DFT results

formula & space group & case & functional & remark & result & experiment \\
\hline
Ca1 Ga2 Pt2(100) slab & #139 & 4.1 Å film & HSE & doubtful: it includes the strain energy of another functional's geometry & surface energy 1.1 J/m² & - \\
NiWO4 & P2/c & - & r²SCAN & not the ground state & volume 11 Å³ per atom & volume 10.65 Å³/atom (diffraction) \\
Mg6S5Se & C2/m & As substituting for Se, 1 in 6 & SevenNet-l3i5 (machine-learned potential) & - & substitution energy 2.0 eV & - \\
Hf2 Pt1 S6 & #164 & As-on-S substitution (site 3 of 3), 1 in 24 & r²SCAN+D3(BJ) & - & substitution energy 3.1 eV & - \\
TaMoSi & Ima2 & - & GGA-PBEsol & - & elastic Debye temperature 436.7 K & - \\
Hf1 Se6 Sn1 Ta1 & #8 & neutral H interstitial defect, 27-atom cell, from the pure elements & optB88-vdW & doubtful: it includes the strain energy of another functional's geometry & formation energy 0.4 eV & - \\
Au2 Ge2 La1 & #129 & neutral vacancy on the Ge sublattice (5-fold site), 30-atom cell & r²SCAN+SOC & - & density of states within about 0.4 eV of the Fermi level 0.391 states/eV per atom & - \\
Mg5Rh4Ga2 & P-1 & (001) surface, 7.5 Å film & r²SCAN+D3(BJ)-ATM+SOC & doubtful: it includes the strain energy of another functional's geometry & surface energy 1.9 J/m² & - \\
Fe1 Ni4 Zr1 & #216 & - & LDA & - & density of states within about 0.4 eV of the Fermi level 1.182 states/eV per atom; spin polarisation near the Fermi level -57.83 %; largest spin moment on one atom 2.808 μB & - \\
ordered Hf₀.₂₅Ti₀.₇₅Zn₂ & #156 & neutral antisite Zn on the Ti sublattice (next to 4 Ti and 12 Zn), 36-atom cell, from the pure elements & r²SCAN & doubtful & formation energy 1.2 eV & - \\
Ta3Ir2PdGaIn2 & Amm2 & - & r²SCAN & - & density 14.69 g/cm³; mean distance to the nearest neighbour 2.699 Å; lattice constant a 2.944 Å; lattice constant b 13.21 Å; lattice constant c 7.744 Å; mean distance from In to its 12 nearest neighbours 2.924 Å & - \\
Ag1 Sc1 Se1 Sr1 Te2 & #36 & - & r²SCAN & - & density 5.677 g/cm³; mean distance to the nearest neighbour 2.782 Å; lattice constant a 4.219 Å; lattice constant b 14.35 Å; lattice constant c 11.10 Å; mean distance from Te to its 3 nearest neighbours 2.884 Å & - \\